1. cubic Hf₄CN₃ (Pm3̄m): DFT-PBEsol density of states within about 0.2 eV of the Fermi level 0.265 states/eV per atom, shear modulus (Hill average) 187.2 GPa, Young's modulus (Hill average) 460.6 GPa, elastic constant C11 614.4 GPa, elastic constant C12 119.6 GPa, elastic constant C44 155.1 GPa
2. monoclinic Sn₃Ge₈Si₃ (Cm), +1.5% uniaxial strain along [001]: SevenNet-0 (machine-learned potential) energy relative to the unstrained cell 0.725 meV/atom, uniaxial stress, positive in tension 0.625 GPa
3. tetragonal Al₂LuLaO₆ (P4/nbm): MACE-MPA-0 (machine-learned potential) volume 10.6 Å³/atom
4. rhombohedral antimony, +2.4% biaxial strain in the (0001) plane: DFT-r2SCAN volume 32.1 Å³/atom; vs experiment: unstrained Sb (R-3m): volume 29.96 Å³/atom (4 K, diffraction)
5. monoclinic TiZrHfN₃ (C2/m), +1% biaxial strain in the (001) plane: DFT-r2SCAN volume 11.2 Å³/atom
6. trigonal Sn₄Cu₂AuCo (P3m1): DFT-PBE density of states within about 0.2 eV of the Fermi level 0.439 states/eV per atom
7. WReS4 (Cm), +3% biaxial strain in the (100) plane: r2SCAN+D3(BJ) longest distance from W to its first shell of neighbours 2.449 Å, strain normal to the (100) plane -2.234 %
8. SnTiS₂Se₂, 2D sheet, on the lattice of HfSnS2Se2: DFT-PBE density of states within about 0.2 eV of the Fermi level 0.206 states/eV per atom